{"formula": "Pb₃Sr", "sg": "Pm-3m", "case": "(001)-plane biaxial strain: -1%", "xc": "r2SCAN", "volume per atom [Å3/atom]": 31, "experiment": "unstrained Pb3Sr (P4/mmm): volume = 30.84 Å³/atom (diffraction)"}
{"formula": "LiCs₂SbBr₆", "sg": "P4/mmm", "xc": "SevenNet-0 (machine-learned potential)", "volume per atom [Å3/atom]": 37}
{"formula": "CsLuC2O6", "sg": "C2/c", "xc": "r2SCAN", "volume per atom [Å3/atom]": 15}
{"formula": "TaSbO₅", "sg": "P2/m", "case": "(001)-plane biaxial strain: +0.8%", "xc": "MACE-MPA-0 (machine-learned potential)", "volume per atom [Å3/atom]": 14}
{"formula": "Ga₂ZnRuSc₄", "sg": "R-3m", "xc": "PET-OMAD-S (machine-learned potential)", "volume per atom [Å3/atom]": 17}
{"formula": "Mo₅W₂N₇", "sg": "P-6m2", "case": "(0001)-plane biaxial strain: -1.5%", "xc": "PBE", "volume per atom [Å3/atom]": 10}
{"formula": "Al₂GaAs₃", "sg": "P3m1", "case": "(0001)-plane biaxial strain: -1.2%", "xc": "GFN1-xTB (tight binding)", "volume per atom [Å3/atom]": 22}
{"formula": "ordered Ga₀.₅In₁.₅O₃", "sg": "R3", "xc": "PBEsol", "volume per atom [Å3/atom]": 12}
{"formula": "rock-salt PbTe", "case": "under uniaxial strain of +1% in the [001] direction", "xc": "PBE", "volume per atom [Å3/atom]": 36, "experiment": "unstrained PbTe (Fm-3m): volume = 33.73 Å³/atom (diffraction)"}
{"formula": "Nb₂SnCa₃O₉", "sg": "P-3m1", "xc": "PBEsol", "volume per atom [Å3/atom]": 14}
{"formula": "TaSiCSn", "sg": "Pmm2", "case": "(001)-plane biaxial strain: -0.8%", "xc": "PET-OMat-S (machine-learned potential)", "volume per atom [Å3/atom]": 17}
{"formula": "InScYN₃", "sg": "C2/m", "case": "under 16 GPa pressure", "xc": "PBEsol", "volume per atom [Å3/atom]": 12}